## AlBi2FeO6 [R3], on the lattice of ScBi2FeO6
DFT (PBEsol) results
largest spin moment on one atom: 3.937 μB

## Ca2OCl2 [Cmmm]
DFT (r2SCAN) results
hole mass (harmonic mean over directions): 1.533 m_e

## w-BN, +1.6% biaxial strain in the (10-10) plane, other dimensions held
DFT (PBEsol) results
remark: without LO-TO splitting
highest zone-center phonon: 1094 cm-1
measured: unstrained BN (hexagonal, P63/mmc): highest zone-centre phonon 1370 cm⁻¹ (Lorentz oscillator parameters from literature infrared data)

## Mo4SSe4Te3 [P3m1]
r2SCAN+rVV10 results
shear modulus (Hill average): 32.96 GPa
Young's modulus (Hill average): 79.89 GPa
elastic constant C11: 165.4 GPa
elastic constant C12: 38.53 GPa
elastic constant C13: 11.44 GPa
elastic constant C33: 46.70 GPa

## BaHfAl4 [F-43m]
MACE-MPA-0 (machine-learned potential) results
volume: 21 Å³/atom

## MoSiC2 [P3m1]
DFT (r2SCAN) results
volume: 12 Å³/atom

## AlIn3As4 [P-43m], on the lattice of AlGa3As4
GLLB-SC results
theoretical band gap: 2.1 eV

## Ge2S3Se [P3m1], on the lattice of Pt2S3Se
rev-vdW-DF2 results
mean distance to the nearest neighbour: 2.498 Å
mean distance from the Ge site to its 6 nearest neighbours: 2.505 Å

## HfWO5 [Pmn21], -1.5% uniaxial strain along [100]
DFT (PBEsol) results
electron effective mass: 0.68 m_e

## WMo3N4 [P3m1]
DFT-LDA results
density of states within about 0.4 eV of the Fermi level: 0.386 states/eV per atom

## wurtzite AlP [P63mc]
GFN1-xTB (tight binding) results
volume: 22 Å³/atom

## InAl3P4 [P3m1]
DFT (PBEsol) results
hole mass (harmonic mean over directions): 0.355 m_e